Calculated properties

compound	symmetry	case	lab value	functional	remark	result
MoHfTi2C4	No. 10	+1.2% uniaxial strain along [001]	-	DFT-PBE	-	mean atomic volume 11 Å³ per atom
Hg2Zn2SeSTe2	No. 25	-	-	SevenNet-0 (machine-learned potential)	-	lowest zone-center optical phonon frequency (negative if imaginary) 27.77 cm^-1
Al2NP	No. 160	-	-	DFT (LDA)	without LO-TO splitting	ω_max(Γ) 649 cm^-1
AlGaZnO4	No. 74	-2.4% biaxial strain in the (001) plane	-	DFT-PBEsol	-	unit-cell edge length a 5.636 angstrom; b 5.709 angstrom; c-axis lattice parameter 8.466 angstrom; theoretical density 5.513 g/cm^3; ⟨d_NN⟩ 1.927 angstrom; shortest Ga–X distance (X in the first shell) 1.957 angstrom
ZrMoC2	R-3m	-	-	DFT (r2SCAN)	-	average DOS within approximately ±0.2 eV of the Fermi level 0.306 states/eV per atom; mean carrier speed at the Fermi energy 5.167 10⁵ m/s
zinc-blende indium phosphide	-	-	highest zone-centre phonon = 308.2 cm⁻¹ (zincblende, 4.2 K, quoted from earlier work)	DFT (LDA)	without LO-TO splitting	ω_max(Γ) 302 cm^-1
Nb2TaC3	No. 71	-0.75% uniaxial strain along [001]	-	PW91	-	average DOS within approximately ±0.2 eV of the Fermi level 0.338 states/eV per atom
PdNi	R-3m	-0.75% biaxial strain in the (0001) plane	-	revTPSS	-	net magnetic moment μ 0.5 Bohr magnetons per atom
WMoS2Te2	P-6m2	at 4 GPa	-	r2SCAN+rVV10	without LO-TO splitting	ω_max(Γ) 416 cm^-1
CrIn2NaF6	No. 225	-	-	PBE+U	-	net magnetic moment μ 0.3 Bohr magnetons per atom
ZrHf2SiO8	No. 119	+0.75% biaxial strain in the (001) plane	-	DFT (r2SCAN)	-	computed direct gap E_g,dir 4.795 eV
Ga4O	No. 215	on the lattice of Ga4N	-	r2SCAN+rVV10	-	average DOS within approximately ±0.2 eV of the Fermi level 0.516 states/eV per atom
MoTaN	No. 129	+1.6% uniaxial strain along [100], other dimensions held	-	DFT-PBE	-	average DOS within approximately ±0.2 eV of the Fermi level 0.269 states/eV per atom; strain energy 5.168 meV atom⁻¹; uniaxial normal stress (compression negative) 8.302 GPa
BeHg2S2Se	P3m1	-	-	DFT-PBE	-	computed band-gap energy 0.0 eV
1T-tin diselenide	No. 164	+3.6% shear strain between [1-100] and [0001]	-	DFT (LDA)	-	lowest zone-center optical phonon frequency (negative if imaginary) 128.2 cm^-1
h-boron nitride	-	-0.8% uniaxial strain along [1-100]	unstrained BN (graphite-like, P63/mmc): density = 2.25 g/cm³ (crystal specific gravity); unstrained BN (hexagonal (h-BN), P63/mmc): a = 2.504, c = 6.666 Å	rev-vdW-DF2	-	unit-cell edge length a 2.496 angstrom; c-axis lattice parameter 6.544 angstrom; theoretical density 2.323 g/cm^3; ⟨d_NN⟩ 1.441 angstrom; shortest B–X distance (X in the first shell) 1.441 angstrom; longest B bond length in the first coordination shell 1.447 angstrom